Zr5RuCo4 in P4/mmm, No. 123 by GGA-PBEsol -> atomic volume 16 A^3/atom
Mn2Hf2ZrS8 in C2, No. 5 by GAM -> atomic volume 22 A^3/atom
NiAgCu5 in R3m by r²SCAN -> atomic volume 12 A^3/atom
ZrSnPtSe5S in Cm, No. 8 by r2SCAN+rVV10 -> atomic volume 24 A^3/atom
Ta2Ni3Ge in P6_3/mmc, No. 194 by r²SCAN -> atomic volume 13 A^3/atom
Sc2Au3Ag in P4mm, No. 99 by r²SCAN -> atomic volume 18 A^3/atom
Lu5Sc3C6 in P1 by HSE -> atomic volume 15 A^3/atom
layered perovskite Sr2RuO4 in I4/mmm by SevenNet-l3i5 (machine-learned potential) -> atomic volume 14 A^3/atom; vs expt.: volume = 13.55 Å³/atom (100 K, diffraction)
TiRh8 in I4/mmm by PET-OMat-S (machine-learned potential) -> atomic volume 14 A^3/atom
Pd3Cd4 in Immm, No. 71 by SOGGA -> atomic volume 17 A^3/atom
Pt4Ni5 in C2/m by SevenNet-l3i5 (machine-learned potential) -> atomic volume 13 A^3/atom
ordered Ca2Au3InAl0.5Ga3.5 in I-42m, No. 121 by GGA-PBEsol -> atomic volume 20 A^3/atom